According to DFT (PBEsol), ZrTiGe2O8 (No. 71) has a GH of 111.9 GPa, an E_VRH of 286.9 GPa, a Voigt-Reuss-Hill Poisson ratio ν_VRH of 0.282, a polycrystalline longitudinal elastic wave velocity vl of 8.254 km/s and a polycrystalline transverse sound velocity of 4.546 km/s.
At the r2SCAN meta-GGA level, K3NbO4 (No. 44) shows a minimum optical phonon frequency ω_min at the Γ point (imaginary modes negative) of -99.54 1/cm, a mean electronic dielectric constant ε∞ of 2.422 and an orientationally averaged refractive index in the long-wavelength limit of 1.556.
According to HSE06+BSE, SrBr2 (No. 225) (on the lattice of BaBr2) has a n_BSE(589 nm) of 1.958.
According to GW (G0W0 from PBE), SnI2 (No. 166) has a calculated lowest direct bandgap of 2.639 eV. In experiments on SnI2 (layered 2H-PbI2 type (1T) monolayer, P-3m1), the band gap is 2.9 eV (monolayer, film, scanning tunnelling spectroscopy).